First-principles data

We ran r2SCAN on LiAg2Cd (space group #59) and found that its average volume per atom is 17.3 A^3/atom. When ZnGaAsS (space group #160) is calculated with HSE06, the average volume per atom is 21.6 A^3/atom. We ran r2SCAN+U on AgCrF6 (space group #2) and found that its average volume per atom is 12.9 A^3/atom. We ran r2SCAN+rVV10 on Mo2TcSe3I (space group #2) and found that its average volume per atom is 22.1 A^3/atom. We ran r2SCAN on BaRhSn (space group #62) and found that its average volume per atom is 25.7 A^3/atom. We ran r2SCAN on HfNiAu (space group P-6m2) and found that its average volume per atom is 16.5 A^3/atom. We ran r2SCAN on NaCaNdF6 (space group #143) and found that its average volume per atom is 12.8 A^3/atom. We ran r2SCANh on SbB3O6 (space group #5) and found that its average volume per atom is 11.0 A^3/atom. When TlBaVO4 (space group #62) is calculated with r2SCAN, the average volume per atom is 17.4 A^3/atom. Experiment gives TlBaVO4 (Pnma) a volume of 17.25 Å³/atom (diffraction). When AgMg2AlS4 (space group #31) is calculated with HSE06+D3, the average volume per atom is 21.3 A^3/atom. We ran r2SCAN on W2AlB2 (space group #127) and found that its average volume per atom is 10.8 A^3/atom. We ran r2SCAN+rVV10 on Ba3Si4P6 (space group #11) and found that its average volume per atom is 24.0 A^3/atom. In experiments on it, the volume is 23.99 Å³/atom (diffraction). When Sc4SnN3 (space group #194) is calculated with r2SCAN, the average volume per atom is 14.1 A^3/atom. We ran r2SCAN on Nb2RuAl3 (space group P63/mmc) and found that its average volume per atom is 15.4 A^3/atom. We ran HSEsol on Ge3Sb4O12 (space group #220) and found that its average volume per atom is 15.0 A^3/atom. When Hf4GaN2 (space group P63/mmc) is calculated with r2SCAN, the average volume per atom is 15.4 A^3/atom. We ran r2SCAN+rVV10 on NaGdBi (space group #139) and found that its average volume per atom is 32.8 A^3/atom. When MnCoSi4 (space group #87) is calculated with r2SCAN, the average volume per atom is 12.8 A^3/atom. When VCo (space group Cmmm) (no spin) is calculated with r2SCAN, the average volume per atom is 11.4 A^3/atom. We ran rev-vdW-DF2 on Nb3WSe2S6 (space group #44) and found that its average volume per atom is 19.4 A^3/atom. We ran r2SCAN on Ca3ZnO4 (space group #123) and found that its average volume per atom is 12.8 A^3/atom. We ran optB86b-vdW on orthorhombic BaI2 (space group #62) and found that its average volume per atom is 41.2 A^3/atom. Experimentally, BaI2 (Pnma) has a volume of 42.18 Å³/atom (diffraction). When Rb2PaF7 (space group #15) is calculated with r2SCAN, the average volume per atom is 16.6 A^3/atom. When it is measured, the volume is 16.35 Å³/atom (100 K, diffraction). We ran HSE06 on Zn2Al2S5 (space group #4) and found that its average volume per atom is 21.1 A^3/atom. When LuYO2(O2) (space group Cm) is calculated with r2SCAN+rVV10, the average volume per atom is 12.4 A^3/atom. We ran rev-vdW-DF2 on Bi2O2(C4O4) (space group #12) and found that its average volume per atom is 13.1 A^3/atom. When BaTe3O7 (space group #14) is calculated with r2SCAN, the average volume per atom is 16.6 A^3/atom. Experiment gives it a volume of 16.41 Å³/atom (293 K, diffraction). We ran r2SCAN on GeSiTe3 (space group #2) and found that its average volume per atom is 37.7 A^3/atom. We ran r2SCAN on Y8Ge5Se (space group #82) and found that its average volume per atom is 24.5 A^3/atom. When SrSiF6 (space group #166) is calculated with r2SCAN+rVV10, the average volume per atom is 11.4 A^3/atom. When β-Ag3VO4 is calculated with r2SCAN+rVV10, the average volume per atom is 14.9 A^3/atom. Experimentally, Ag3VO4 (C2/c) has a volume of 14.58 Å³/atom (100 K, diffraction). When HgGa4As4S (space group #8) is calculated with HSE06, the average volume per atom is 23.5 A^3/atom.